DFT results

At the HSE06@PBE level, MgZnO2 (Pm, no. 6) shows a theoretical smallest direct gap of 3.574 eV. When MgZnO2 (alloy, P63mc) is measured, the band gap is 4.5 eV (film).
According to PBEsol+D3(BJ), CuBiSeCl2 (Cmcm, no. 63) (+2.4% biaxial strain in the (001) plane) has a theoretical smallest direct gap of 0.486 eV. Experiment gives unstrained CuBiSeCl2 (Pnma) a band gap of 1.33 eV (powder, 300 K, diffuse reflectance).
According to PET-OMAD-S+D3(BJ) (machine-learned potential), Mo2SSe2Te (Cm, no. 8) (remark: without LO-TO splitting) has a highest Γ-point phonon frequency of 417 1/cm.
According to PBE, BaSnS3 (P63/mmc, no. 194) (remark: doubtful: the cell is unstable against strain in DFT) has a single-crystal elastic constant C11 of 71.99 GPa, a single-crystal elastic constant C12 of 26.36 GPa, a single-crystal elastic constant C13 of 9.58 GPa, a single-crystal elastic constant C33 of 95.55 GPa and a single-crystal elastic constant C44 of -331.9 GPa.
At the AM05 level, Ge2Bi2Te5 (R3m) (remark: doubtful: it includes the strain energy of another functional's geometry) shows a formation energy from the elements of -0.15 eV per atom. In the lab, Ge2Bi2Te5 (P-3m1) shows a formation enthalpy of -210 kJ/mol (powder, 298 K, EMF of concentration cells).
At the rev-vdW-DF2 level, Sc3In2N5 (Immm, no. 71) (at 10 GPa) shows a theoretical band gap of 0.95 eV.
At the PBE level, MgSiO3 (Ibam) shows a directional harmonic mean hole mass ⟨1/m_h*⟩⁻¹ of 2.220 m₀.
According to PBEsol, BiAlO3 (R3c, no. 161) (on the lattice of BiFeO3) has a mean nearest-neighbour (NN) spacing of 1.986 Å and an average nearest-neighbor distance at the 6-coordinate Al site of 1.986 Å.
At the PBE level, ThCr2Si2-type BaCo2As2 (I4/mmm) (spins ferromagnetic) shows a cell volume per atom of 19.9 Å3/atom.
According to SevenNet-0 (machine-learned potential), GeSi5 (Pmma, no. 51) (at 1.5 GPa) (remark: without LO-TO splitting) has a highest Γ-point phonon frequency of 408 1/cm.
At the PBEsol level, B2 TiPt (Pm-3m) (remark: without LO-TO splitting) shows a highest Γ-point phonon frequency of 152 1/cm.
According to PBEsol, CsAsF6 (R-3) (remark: doubtful) has a length of lattice vector a of 7.768 Å. As measured, it has a = 7.723 Å (single crystal, single-crystal X-ray diffraction).
At the MS2 level, a sheet of WMoS4 shows an E_vac − E_CBM of 4.12 eV.
At the PBEsol level, LiInO2 (I41/amd, no. 141) (+1% uniaxial strain along [001]) shows a length of lattice vector a of 4.325 Å, a c-axis length of 9.377 Å, a D_calc of 5.823 g/cm3, a mean nearest-neighbour (NN) spacing of 2.168 Å, a distance from oxygen to the closest atom in its first coordination shell of 2.168 Å and a d_max from O to its first coordination shell of 2.183 Å. In experiments on unstrained LiInO2 (tetragonal, α-LiFeO2 type, I41/amd), a = 4.316, c = 9.347 Å (X-ray diffraction).
According to PBE, Ga2AlAs3 (Imm2, no. 44) (-0.75% biaxial strain in the (001) plane) has a theoretical smallest direct gap of 0.640 eV.
At the r2SCAN level, cubic SrRuO3 (Pm-3m) (remark: not the ground state; doubtful) shows a largest local spin magnetic moment μ_spin of 1.587 μ_B. In the lab, SrRuO3 (Pnma) shows an ordered moment of 1.4 μB (for Ru, neutron powder diffraction).